Computed values

compound, symmetry, method, formation energy [eV/atom], measured
rhombohedral B6P, R-3m, revPBE, -0.29, "formation enthalpy -129.7 kJ/mol (298 K, from white phosphorus; uncertainty up to 25 kcal/mol; assumed Debye temperature used, vapour equilibrium)"
BaAg2SnS4, I222, "HSE06, corrected for spin-orbit coupling", -0.89, -
orthorhombic GaTb4SbS9, Aea2, MS2, -1.68, -
B33 ZrNi, Cmcm, DFT-PBE, -0.48, "formation enthalpy -101 kJ/mol (give or take 0.016, by direct synthesis calorimetry)"
L12 Pd3Y, -, DFT-PBE, -0.86, "formation enthalpy -316 kJ/mol (give or take 0.067, by direct synthesis calorimetry)"
YAg, Pm-3m, r²SCAN+rVV10, -0.32, formation enthalpy -53.6 kJ/mol
lawrencite (FeCl2), R-3m, MS2, -0.91, formation enthalpy -342.25 kJ/mol (298 K)
beta-AgI, -, DFT (LDA), -0.15, "formation enthalpy -14.91 kcal/mol (iodargyrite, 298 K)"
InBr, Cmcm, MS2, -0.62, formation enthalpy -175.3 kJ/mol (298 K)
skutterudite Ru4EuSb12, -, r²SCAN0, -0.51, -
defect chalcopyrite Ga2CdS4, I-4, DFT (LDA), -0.71, -
rhombohedral GaF3, -, vdW-DF-cx, -2.65, formation enthalpy -1163 kJ/mol (hexagonal)
AlTa4C3 MAX phase, -, r²SCAN+D3, -0.60, -
orthorhombic GaGd4SbS9, Aea2, PBE+D3, -1.66, -
monoclinic AuCl3, P21/c, DFT (LDA), -0.46, formation enthalpy -118.4 kJ/mol (298 K)
BiNbO4, Pnna, r²SCAN+D3, -2.32, -
rock-salt EuTe, -, LAK, -1.77, formation enthalpy -389.9 kJ/mol
scheelite LuLiF4, -, RPBE, -3.57, -
α-SnO, -, rev-vdW-DF2, -1.41, "formation enthalpy -285.8 kJ/mol, or -1.481 eV/atom (298 K, Barin thermochemical tables)"
stage-1 RbC8, -, vdW-DF2, -0.03, "formation enthalpy -47.8 kJ/mol, or -0.055 eV/atom"
defect chalcopyrite In2HgTe4, -, rev-vdW-DF2, -0.24, -
AlB2-type CrB2, -, DFT-r2SCAN, -0.36, formation enthalpy -129.8 kJ/mol (hexagonal)
tetragonal Ag2Y, I4/mmm, DFT (LDA), -0.37, formation enthalpy -79.8 kJ/mol (high-temperature direct synthesis calorimetry)
C15 Pt2La, Fd-3m, revTPSS, -1.03, -
hexagonal Sc5Ge3, P63/mcm, "BEEF-vdW, with its ensemble's spread", -0.81, -
B2 GaNi, -, r²SCAN+D4, -0.39, "formation enthalpy -89.81 kJ/mol (powder, 298 K, direct synthesis calorimetry)"
trigonal Ta4Ba5O15, P-3m1, "r²SCAN, corrected for spin-orbit coupling", -3.31, -
cochromite (Cr2CoO4), -, DFT (LDA), -1.80, "formation enthalpy -1430 kJ/mol (298 K, thermochemical tables)"
NdN, Fm-3m, DFT-PBE, -1.34, "formation enthalpy -327 kJ/mol, or -1.69 eV/atom (rock salt)"
RbBiGeS4, P21/c, DFT-r2SCAN, -0.76, -
chalcopyrite AlAgS2, I-42d, r²SCAN+rVV10, -0.90, -
monoclinic Nb3Se5Cl7, P21/m, vdW-DF3-opt2, -1.13, -